Calculated properties

1. β-PtO2 in Pnnm, +1.2% biaxial strain in the (001) plane: HSE06@PBE computed band gap 1.60 eV; vs expt.: PtO2 (P-3m1): band gap = 1.3 eV (film, optical)
2. rock salt BaSe in Fm-3m, No. 225, 0.5 GPa: GGA-PBE computed band gap 1.94 eV; vs expt.: BaSe (Fm-3m) at ambient pressure: band gap = 3.7 eV
3. BaSrHf2O6 in Fm-3m: LDA computed band gap 3.43 eV
4. Ca1 O6 Sr1 Ti2 in P4/mmm, No. 123: HSE06 computed band gap 3.26 eV
5. β-quartz GeO2 in P6_222, No. 180: GLLB-SC computed band gap 6.05 eV; vs expt.: GeO2 (rutile, P42/mnm): band gap = 4.68 eV
6. Ba3 Nb2 O12 Sr1 Zr2 in I4mm, No. 107, -0.5% [001] uniaxial strain: r²SCAN computed band gap 0.00 eV
7. Ga1 Ge2 Sb1 Te5 in P3m1, No. 156, -4.5% (0001) biaxial strain: r²SCAN computed band gap 0.00 eV
8. WMoO6 in Cmm2, started as Cmm2 (form 1): GGA-PBE computed band gap 1.27 eV
9. TiO2 (anatase): r2SCANh computed band gap 3.34 eV; vs expt.: band gap = 3.14 eV (anatase, powder, single-beam photoacoustic spectroscopy)
10. CdZnSSe in Cm, -1.5% biaxial strain in the (010) plane: HSE06@PBE computed band gap 2.05 eV; vs expt.: Cd0.5Zn0.5S0.5Se0.5 (wurtzite, P63mc): band gap = 2.43 eV (film, 300 K, optical transmission)
11. Ga1 Th1 in Pnma, No. 62, +1.5% [001] uniaxial strain: r²SCAN computed band gap 0.00 eV
12. Hf1 Se8 Sn2 Zr1 in C2, No. 5: GGA-PBE computed band gap 0.90 eV
13. C1 Hf2 N1 in P4/mmm, No. 123, -2.4% (001) biaxial strain: GGA-PBE computed band gap 0.00 eV
14. Co4 Hf1 Si4 Zr1 in C2/m, No. 12, +3.6% [001]/[010] shear strain: GGA-PBE computed band gap 0.00 eV
15. GaIn2BP4 in Cm, at 4 GPa: HSE06@PBE computed band gap 0.62 eV
16. La1 Ru3 Si2 in P6/mmm, No. 191, 12 GPa: r²SCAN (remark: doubtful: it relaxed to a cell whose proportions differ from the given one's by over 8%) computed band gap 0.00 eV; vs expt.: La1 Ru3 Si2 (phase not stated) at ambient pressure: band gap = 0 eV (a metal, no gap)
17. C4 Mo1 Ta1 W2 in Amm2, No. 38: r²SCAN computed band gap 0.00 eV
18. Hf3 O8 in Cmmm, No. 65: GGA-PBE computed band gap 0.00 eV
19. CuAu-ordered Ga0.5Al0.5N: GGA-PBE computed band gap 2.65 eV
20. Al5 Ta1 in R-3c, No. 167, +1.5% [0001] uniaxial strain: r²SCAN computed band gap 0.00 eV
21. ordered Ge1.5Si1.5N4 in Imm2, No. 44, -1.5% [100] uniaxial strain: HSE06@PBE computed band gap 3.36 eV
22. ZnMnSeTe in R-3m, spins ferromagnetic: LDA computed band gap 0.00 eV
23. Mo1 Se4 Ta1 in P-6m2, No. 187: r²SCAN computed band gap 0.00 eV
24. Al1 As1 Ga1 Sb1 in R3m, No. 160, +2% [0001] uniaxial strain: HSE06@PBE computed band gap 0.93 eV
25. ordered Sn0.5Ge0.5O2 in Cmmm, No. 65, +3% (001) biaxial strain: GW (G0W0 from PBE) computed band gap 2.32 eV
26. Si: B3LYP computed band gap 2.04 eV; vs expt.: band gap = 1.12 eV (adamantine, 300 K)
27. alpha2-Ti3Ga, +1.5% strain along [11-20], no Poisson relaxation: r2SCAN+rVV10 computed band gap 0.00 eV
28. Ba1 F6 Si1 in P2/m, No. 10, using the BaTiF6 cell parameters: r²SCAN (remark: doubtful) computed band gap 2.53 eV
29. Ge1 S2 in Pa-3, No. 205: r2SCAN+D3(BJ) computed band gap 0.00 eV; vs expt.: Ge1 S2 (amorphous): optical gap = 3.07 eV (298 K, Tauc gap)
30. C1 In2 N1 Zr4 in P-3m1, No. 164: GGA-PBE computed band gap 0.00 eV
31. Ga1 N2 Y1 in I4_1/amd, No. 141: HSE06 computed band gap 2.69 eV
32. Hg1 Li4 Na2 Pb1 in P4/mmm, No. 123, +0.8% (001) biaxial strain: BLYP computed band gap 0.00 eV